First-principles data

GaFeZr4 in P4/mcc
functional: PET-OMat-S (machine-learned potential)
bulk modulus: 97 GPa

Pd2Co3 in P4/mmm
functional: optB88-vdW
volume: 12.7 Å³/atom

ordered GaP0.25As0.75 in Amm2
functional: rSCAN
volume: 22.3 Å³/atom

Ba3SiSe in Imma
functional: TM
remark: doubtful: it includes the strain energy of another functional's geometry
energy of formation: -0.91 eV/atom

stannite Cu2ZnSiTe4 in I-42m, +0.8% biaxial strain in the (001) plane
functional: SevenNet-l3i5 (machine-learned potential)
volume: 27.3 Å³/atom

AlIn3N4 in Amm2
functional: HSE06
computed smallest direct gap: 1.464 eV
hole mass (harmonic mean over directions): 0.558 m_e

InGaAlSb3 in Cm, -1.5% uniaxial strain along [001]
functional: HSE06
volume: 30.8 Å³/atom

C6HCl2N3O6 in C2, at 1.5 GPa
functional: PET-OMat-S+D3(BJ) (machine-learned potential)
volume: 12.1 Å³/atom

sodalite-type Al6Sr4O12Te
functional: rMS-RPBEl
hole mass (harmonic mean over directions): 4.757 m_e

MnAl2TiO6 in R3, -1% biaxial strain in the (0001) plane
functional: HSE06
remark: not the ground state
largest spin moment on one atom: 4.292 μB
energy relative to the unstrained cell: 3.064 meV/atom
mean in-plane stress, positive in tension: -5.242 GPa

Al4Pd5Y in P4/mmm, +1.5% uniaxial strain along [100]
functional: PBEsol
remark: doubtful
density of states within about 0.2 eV of the Fermi level: 0.396 states/eV per atom

Bi4Pt3La3 in I-43d, +2% biaxial strain in the (001) plane
functional: PBEsol
volume: 26.3 Å³/atom

C14H10N4O4 in P-1, -2.4% uniaxial strain along [100]
functional: r2SCAN+D3(BJ)
mean electron mass: 3.31 m_e

GaHgIr2 in Pm-3m
functional: r2SCAN
volume: 15.6 Å³/atom

Ga3Fe4Si in Im-3m
functional: PBEsol
net moment: 0.19 μB/atom

Al2Ga2B3As7 in R3m
functional: MACE-MPA-0 (machine-learned potential)
elastic constant C44: 32.40 GPa
Poisson's ratio (Hill average): 0.299
Vickers hardness (empirical estimate): 5.101 GPa
longitudinal speed of sound in a polycrystal: 5.053 km/s
transverse speed of sound in a polycrystal: 2.705 km/s
elastic Debye temperature: 335.5 K

Sc2STe2 in R-3m
functional: SCAN
remark: doubtful: it includes the strain energy of another functional's geometry
energy of formation: -1.55 eV/atom

Zn3Hg2Cd3S8 in P3m1, -1% uniaxial strain along [0001]
functional: PBEsol
volume: 22.7 Å³/atom

C14H6Br2O2 in P-1
functional: MGGAC
mean electron mass: 4.70 m_e

RuCaBa2O6 in I4/m
functional: r2SCAN
remark: not the ground state
volume: 14.6 Å³/atom

Mg2SiO4 in P-3m1, -2.4% biaxial strain in the (0001) plane
functional: PBEsol
volume: 10.1 Å³/atom
experimental value: unstrained Mg2SiO4 (Pnma): volume 10.31 Å³/atom (77 K, diffraction)

Al2CdO4 in P-42m
functional: PBEsol
remark: doubtful
hole mass (harmonic mean over directions): 4.604 m_e

ordered CBr0.5I0.5 in C2/c
functional: SevenNet-l3i5+D3(BJ) (machine-learned potential)
remark: without LO-TO splitting
top optical phonon: 1433 cm-1

Co4Rh3Ni in P4mm, -1.5% uniaxial strain along [110]
functional: r2SCAN
net moment: 1.29 μB/atom

B20 AlPt
functional: PBEsol
density of states within about 0.2 eV of the Fermi level: 0.211 states/eV per atom

CrS in P63/mmc, +1.2% biaxial strain in the (0001) plane
functional: PBEsol+SOC
density of states within about 0.2 eV of the Fermi level: 0.726 states/eV per atom
largest spin moment on one atom: 2.377 μB
largest orbital moment on one atom, in size: 0.018 μB
experimental value: unstrained CrS (monoclinic, C2/c): ordered moment 3.4 μB (for Cr, neutron diffraction)

Pt2AgSn4 in R-3m
functional: PET-MAD-S 1.6 (machine-learned potential)
volume: 22.3 Å³/atom

Ge2TeSe6 in C2/m, +1.6% biaxial strain in the (010) plane
functional: LDA
computed band gap: 0.00 eV

Lu2TaNbO8 in P-1
functional: B3PW91
computed smallest direct gap: 5.637 eV

La2Ru2SnSi in P4mm
functional: PBEsol
density of states within about 0.2 eV of the Fermi level: 0.810 states/eV per atom

Re2Mo2S7Se in P3m1, at 1 GPa
functional: LDA
density of states within about 0.4 eV of the Fermi level: 0.489 states/eV per atom

IrTeBr in Pmmn
functional: rVV10
volume: 26.4 Å³/atom